Within HSE06@PBE, h-BN (P6_3/mmc, no. 194) (-1.5% uniaxial strain along [0001]) is found to have a calculated bandgap energy of 4.68 eV. In experiments on unstrained BN (hexagonal, P63/mmc), the band gap is 5.8 eV (298 K). A 2D sheet of TiSSe (on the lattice of SnSSe) was studied in LDA, where its calculated bandgap energy equals 0.24 eV. PtTiS2Se2 (C2/m, no. 12) was studied in rev-vdW-DF2, where its calculated bandgap energy equals 0.00 eV. Within PBE, AlGaIn2N4 (P3m1, no. 156) (+2.4% uniaxial strain along [0001], other dimensions held) is found to have a calculated bandgap energy of 0.37 eV. Within PBEsol, GaAgPtCd (F-43m, no. 216) is found to have a calculated bandgap energy of 0.00 eV. AlN (F-43m, no. 216) (+1.5% uniaxial strain along [111], other dimensions held) was studied in B3PW91, where its calculated bandgap energy equals 4.90 eV. Experimentally, unstrained AlN (zincblende, F-43m) has a band gap of 5.4 eV (indirect). BaS2 (C2/c) (+3% biaxial strain in the (001) plane, other dimensions held) was studied in WC, where its calculated bandgap energy equals 1.36 eV. Experiment gives BaS2 (C2/c) a band gap of 2.72 eV (nanostructure, diffuse reflectance). Li5BiO (F-43m) was studied in GW (G0W0@PBE), where its calculated bandgap energy equals 0.59 eV. Ga2InAsSb2 (P3m1, no. 156) (+1.5% shear strain between [0001] and [1-100]) was studied in PBEsol, where its calculated bandgap energy equals 0.00 eV. Within LDA, LaTaO4 (P-4m2) is found to have a calculated bandgap energy of 1.85 eV. Within GFN1-xTB (tight binding), HfGeSi4N8 (Pm) (+1.2% biaxial strain in the (001) plane) is found to have a calculated bandgap energy of 2.06 eV. Within GW (G0W0@PBE), GaAlN2 (P3m1) (at 12 GPa) is found to have a calculated bandgap energy of 4.79 eV. Cr3TaCN3 (P3m1) (-1.6% uniaxial strain along [0001]) was studied in LDA, where its calculated bandgap energy equals 0.00 eV. InScYN3 (P-3m1, no. 164) (P-3m1 order with 33% unlike pairs) was studied in HSE03, where its calculated bandgap energy equals 1.70 eV. Within HSE06, Pb2SnTiO6 (R3m) (remark: doubtful: the step to a band edge, which was taken from another method's bands, may not hold here) is found to have a calculated bandgap energy of 4.11 eV. Within PBEsol, Co2CrTiSb2 (R3m, no. 160) (+1.5% uniaxial strain along [11-20], other dimensions held) is found to have a calculated bandgap energy of 0.00 eV.